Calculated properties

In the lab, bulk ZrTiO4 (alloy, Pbcn) shows a band gap of 3.65 eV (diffuse reflectance at room temperature).
Q: What does DFT-PBEsol give for a (100)-oriented ZrTiO4 surface (space group Pmma) (7.8-Å-thick slab)?
A: The calculated direct band gap is 2.926 eV.

Task: estimate the PET-OMAD-S (machine-learned potential) result for CsK3Na4Se4 (space group P-43m).
Answer: ΔH_f -1.0 eV per atom